Computed values

Within r²SCANh, SrLa2Bi2Mg3O12 (space group P1) is found to have a magnetic moment of 0.00 μB/atom.
HfMoC2(10-11) surface (space group P63/mmc) was studied in DFT (r2SCAN), where its surface energy γ equals 2.96 J m⁻².
Within PBE0, Cu3V2O8 (space group P-1) is found to have an atomic volume of 12.7 Å^3/atom. In the lab, Cu3V2O8 (P-1) shows a volume of 11.98 Å³/atom (diffraction).
Sc4Se3S2 (space group C2/m) was studied in DFT (r2SCAN), where its lowest principal value of ρe-ph at 300 K from r2SCAN with any correction for spin-orbit interaction equals 47.10 μΩ cm.
HfSiAs (space group P4/nmm) was studied in r²SCAN, with independent particles, where its film extinction coefficient at 248 nm equals 2.64 and its film refractive index at 248 nm equals 2.82.
Within DFT (r2SCAN), SrNiSn (space group P21/c) is found to have an atomic volume of 24.9 Å^3/atom.
Within DFT (r2SCAN), RbCu5S3 (space group Pmma) is found to have a theoretical density of 5.11 g cm⁻³, a decomposition energy (negative if stable) of 18 meV atom⁻¹ and a cohesion energy of 3.69 eV/atom.
GaGeO3 (space group P-31m) was studied in Meep, on r²SCAN with the gap of HSE06, where its extinction ratio of the wire-grid polariser at a wavelength of 193 nm equals 12.5 dB and its WGP transmission T (λ = 193 nm) equals 49 %.
Within r²SCAN+rVV10, TlScSe2 (space group R-3m) is found to have a largest eigenvalue of κ_lat (r2SCAN, phonon BTE, T = 300 K) of 1.95 W/mK.
Within r²SCAN+rVV10, Y6P5 (space group C2/m) is found to have a theoretical density of 4.28 g cm⁻³, a decomposition energy (negative if stable) of -4 meV atom⁻¹, a cohesion energy of 5.70 eV/atom and a density of states at the Fermi energy of 0.23 per eV per atom.
Sc3In5 (space group Cmmm) was studied in DFT (r2SCAN), where its site magnetic moment (max.) equals 0.26 μ_B, its μ0M equals 0.00 T, its Fermi-level spin polarization magnitude equals 0.00 % and its energy advantage of parallel spin alignment over the best alternative arrangement equals -8 meV per magnetic atom.
Cs2Te5 (space group Cmcm) was studied in HSEsol, where its magnetic moment equals 0.00 μB/atom.